First-principles data

According to DFT (PBEsol), ordered Hf₀.₂₅Zr₀.₇₅Ta₀.₅Nb₀.₅Ge (C2) has a density of states N(E) averaged over approximately EF ± 0.4 eV of 0.504 states/eV per atom, a highest Γ-point phonon frequency of the simulation cell of 278.6 1/cm and a mixing energy relative to Zr₂TaNbGe₂ and Hf₂TaNbGe₂ in the Immm structure of 0.242 meV atom⁻¹. At the v2-sregTM level, ZrNb2ReS8 (P3m1) (+0.8% biaxial strain in the (0001) plane) shows a density of states N(E) averaged over approximately EF ± 0.4 eV of 0.603 states/eV per atom, a spin polarization near the Fermi level of 0.73 % and a highest spin magnetic moment among all atomic sites of 0.274 Bohr magnetons. At the DFT (PBEsol) level, EuSn₂ (P3̄m1) shows a density of states N(E) averaged over approximately EF ± 0.4 eV of 1.524 states/eV per atom, a spin polarization near the Fermi level of 88.52 %, a highest Γ-point phonon frequency of the simulation cell of 158.6 1/cm and a highest spin magnetic moment among all atomic sites of 6.862 Bohr magnetons. At the MS2 level, Ge₅C (P2₁) shows a density of states N(E) averaged over approximately EF ± 0.4 eV of 0.284 states/eV per atom. According to DFT (PBEsol), Co2NiRu5 (I4/mmm) has a density of states N(E) averaged over approximately EF ± 0.4 eV of 1.320 states/eV per atom, a spin polarization near the Fermi level of 1.76 %, a Voigt–Reuss–Hill shear modulus of 161.1 GPa, a Hill-averaged Young's modulus of 410.5 GPa, a highest Γ-point phonon frequency of the simulation cell of 252.5 1/cm and a highest spin magnetic moment among all atomic sites of 0.548 Bohr magnetons. According to GAM, Co₃InN (Pm3̄m) has a density of states N(E) averaged over approximately EF ± 0.4 eV of 0.812 states/eV per atom, a spin polarization near the Fermi level of -69.32 % and a highest spin magnetic moment among all atomic sites of 1.136 Bohr magnetons. According to r2SCAN+rVV10, Ag₃AuSn (Cm) has a density of states N(E) averaged over approximately EF ± 0.4 eV of 0.263 states/eV per atom. According to HSE06 hybrid DFT, SrMgAl₄ (Cmmm) has a density of states N(E) averaged over approximately EF ± 0.4 eV of 0.404 states/eV per atom. At the DFT-LDA level, L10 MnPd (under uniaxial strain of -2.25% in the [110] direction, other dimensions fixed) shows a density of states N(E) averaged over approximately EF ± 0.4 eV of 0.654 states/eV per atom, a highest spin magnetic moment among all atomic sites of 3.417 Bohr magnetons, an energy relative to the unstrained structure of 7.069 meV atom⁻¹ and a stress along the uniaxial loading direction (positive for tension) of -7.612 GPa. Measurements on unstrained MnPd (CuAuI type, P4/mmm) find an ordered moment of 4.4 μB (for Mn, 298 K, neutron diffraction). At the HSE06 hybrid DFT level, ZrV₅C₆ (P4/mmm) shows a density of states N(E) averaged over approximately EF ± 0.4 eV of 0.418 states/eV per atom. According to DFT (PBEsol), La₂NiRhGe₆ (Amm2) has a density of states N(E) averaged over approximately EF ± 0.4 eV of 0.327 states/eV per atom, a Voigt–Reuss–Hill shear modulus of 50.03 GPa, a Hill-averaged Young's modulus of 129.6 GPa, a highest Γ-point phonon frequency of the simulation cell of 270.4 1/cm, a mixing energy relative to LaRhGe₃ and LaNiGe₃ in the I4mm structure of -1.475 meV atom⁻¹ and a Poisson's ratio νH in the Hill approximation of 0.295. At the WC level, ScCo₃B₂ (P6/mmm) shows a density of states N(E) averaged over approximately EF ± 0.4 eV of 0.612 states/eV per atom. At the DFT (PBEsol) level, TiMo5 (P2/m) shows a density of states N(E) averaged over approximately EF ± 0.4 eV of 0.522 states/eV per atom. At the HSE06 hybrid DFT level, AgGeSiAs₃ (P1) shows a density of states N(E) averaged over approximately EF ± 0.4 eV of 0.083 states/eV per atom. According to DFT (PBEsol), Mg₄ZnCd₃Hg₄ (P4̄3m) has a density of states N(E) averaged over approximately EF ± 0.4 eV of 0.376 states/eV per atom, a Voigt–Reuss–Hill shear modulus of 7.56 GPa, a Hill-averaged Young's modulus of 21.56 GPa, an elastic stiffness constant C11 of 55.67 GPa, an elastic stiffness constant C12 of 45.26 GPa and an elastic stiffness constant C44 of 9.70 GPa. According to optB88-vdW, tantalum hemicarbide (Fd3̄m) has a density of states N(E) averaged over approximately EF ± 0.4 eV of 0.669 states/eV per atom. At the r2SCAN meta-GGA level, Nb₂Pd₃Pt₃ (C222) shows a density of states N(E) averaged over approximately EF ± 0.4 eV of 0.491 states/eV per atom, a highest Γ-point phonon frequency of the simulation cell of 212.4 1/cm and a mixing energy relative to NbPd₃ and NbPt₃ in the I4/mmm structure of -17.94 meV atom⁻¹. According to r2SCAN meta-GGA, AgAu₂Cu₂ (C2/m) has a density of states N(E) averaged over approximately EF ± 0.4 eV of 0.269 states/eV per atom, a highest Γ-point phonon frequency of the simulation cell of 179.0 1/cm and a mixing energy relative to Au₃Cu₂ and Ag₃Cu₂ in the C2/m structure of -30.71 meV atom⁻¹. At the HSE06 hybrid DFT level, ordered Zr₀.₅Ti₀.₅Al (P4/mmm) shows a density of states N(E) averaged over approximately EF ± 0.4 eV of 0.593 states/eV per atom. At the BLYP level, Ti₂MoNi (Cmmm) shows a density of states N(E) averaged over approximately EF ± 0.4 eV of 0.930 states/eV per atom. According to HSEsol, dicobalt boride (I4/mcm) has a density of states N(E) averaged over approximately EF ± 0.4 eV of 0.217 states/eV per atom, a spin polarization near the Fermi level of -27.79 % and a highest spin magnetic moment among all atomic sites of 1.627 Bohr magnetons. In experiments on it, the ordered moment is 0.76 μB (tetragonal I4/mcm, for Co, magnetization). According to SCAN, Mg₄ScAg₃ (Im3̄m) has a density of states N(E) averaged over approximately EF ± 0.4 eV of 0.597 states/eV per atom. At the DFT (PBEsol) level, Ti₃InO (Pm3̄m) shows a density of states N(E) averaged over approximately EF ± 0.4 eV of 1.179 states/eV per atom, a spin polarization near the Fermi level of 6.21 % and a highest spin magnetic moment among all atomic sites of 0.344 Bohr magnetons. At the rev-vdW-DF2 level, ordered Ge₀.₅Si₄.₅C (Pmm2) (uniaxial strain ∥ [100]: +1.6%) shows a density of states N(E) averaged over approximately EF ± 0.4 eV of 0.046 states/eV per atom. According to r2SCAN+rVV10, Hg5Sn3Se8 (R-3m) has a density of states N(E) averaged over approximately EF ± 0.4 eV of 0.285 states/eV per atom. At the r2SCAN+SOC level, Pd₃Pt₃Cu₂ (Immm) shows a density of states N(E) averaged over approximately EF ± 0.4 eV of 1.088 states/eV per atom and a mixing energy relative to Pt₃Cu and Pd₃Cu in the P4/mmm structure of -21.54 meV atom⁻¹. At the WC level, CrAlGa₃ (R3̄m) (remark: doubtful) shows a density of states N(E) averaged over approximately EF ± 0.4 eV of 0.226 states/eV per atom. According to rSCAN, ordered Zr₂Sn₀.₅Ge₀.₅ (Imma) has a density of states N(E) averaged over approximately EF ± 0.4 eV of 0.738 states/eV per atom. At the rVV10 level, CrCuSi₂Te₆ (R3) shows a density of states N(E) averaged over approximately EF ± 0.4 eV of 0.514 states/eV per atom, a spin polarization near the Fermi level of 1.99 %, a highest Γ-point phonon frequency of the simulation cell of 454.9 1/cm, a highest spin magnetic moment among all atomic sites of 2.947 Bohr magnetons and a mixing energy relative to CrSiTe₃ and CuSiTe₃ in the R3̄ structure of 12.00 meV atom⁻¹. According to r2SCAN meta-GGA, ordered BaSr₃.₅Ca₀.₅Mg (I4mm) has a density of states N(E) averaged over approximately EF ± 0.4 eV of 1.219 states/eV per atom, a highest Γ-point phonon frequency of the simulation cell of 171.5 1/cm and a mixing energy relative to BaCa₄Mg and BaSr₄Mg in the P4/mmm structure of 2.08 meV atom⁻¹. At the r2SCAN meta-GGA level, Pb3Si4Ge7 (R3m) (on the lattice of Sn3Si4Ge7) shows a density of states N(E) averaged over approximately EF ± 0.4 eV of 0.141 states/eV per atom. According to HSEsol, SnPbSi₂Te₆ (P312) has a density of states N(E) averaged over approximately EF ± 0.4 eV of 0.236 states/eV per atom.